r²SCAN gives YAlGeO5 [Pbam] an electronic permittivity by r2SCAN of 3.65. r²SCAN gives SrWN3 [P1] an electronic permittivity by r2SCAN of 7.23. r²SCAN+DMFT at 600 K with a fixed double counting, paramagnetic, with an assumed rate for phonons gives YCo3Ga2 [P6/mmm] (remark: with mostly assumed scattering) a resistivity at 600 K by DMFT of 67 μΩ cm. r²SCAN+rVV10 gives Mg3CdTe4 [P-4m2] a calculated least direct gap of 2.46 eV. When Mg3CdTe4 (alloy, F-43m) is measured, the band gap is 2.8 eV (film). r²SCAN's bands fitted to HSE06's (with spin-orbit coupling) predicts that Ga2SiTe [I-42d] (temperature: 600, bands: hse06, doping: 19) has a band gap of the bands used, in HSE06 with spin-orbit coupling, negative for an overlap of 1.31 eV. r²SCAN's bands fitted to HSE06's (with spin-orbit coupling) gives Nb2Pd3Se8 [Pbam] a band gap of the bands used, in HSE06 with spin-orbit coupling of 0.88 eV. r²SCAN predicts that the Mg4Nb2O9(0001) surface [P-3c1] has a surface energy of 1.21 J/m². r²SCAN predicts that wurtzite CdSe [P63mc] has a lattice thermal conductivity in its best direction at 300 K by the Boltzmann equation in r2SCAN of 7.44 W/(m K). PBEsol predicts that V2SnC MAX phase has a density of 7.33 g/cm³, an energy above competing phases of -6 meV/atom and a states at Fermi level of 0.74 per eV per atom. r²SCAN predicts that ordered Mg0.5Zn0.5O [P3m1] has a volume of 11.8 Å³ per atom. r²SCAN gives ZnBe3Te4 [P-43m] a lattice thermal conductivity along a at 300 K by the Boltzmann equation in r2SCAN of 24.37 W/(m K), a lattice thermal conductivity along b at 300 K by the Boltzmann equation in r2SCAN of 24.37 W/(m K), a lattice thermal conductivity along c at 300 K by the Boltzmann equation in r2SCAN of 24.37 W/(m K), a free path beyond which half of the heat is carried at 300 K by the Boltzmann equation in r2SCAN of 140.6 nm, a mean lattice thermal conductivity with one isotope of each element at 300 K by the Boltzmann equation in r2SCAN of 27.54 W/(m K) and a share of the heat-carrying phonons' scattering that is by four-phonon collisions at 300 K by the Boltzmann equation in r2SCAN of 7.8 %. r²SCAN+rVV10 gives melilite-type Na2LiBe2F7 a density of 2.54 g/cm³, an energy above competing phases of 8 meV/atom and a cohesive energy of 4.82 eV/atom.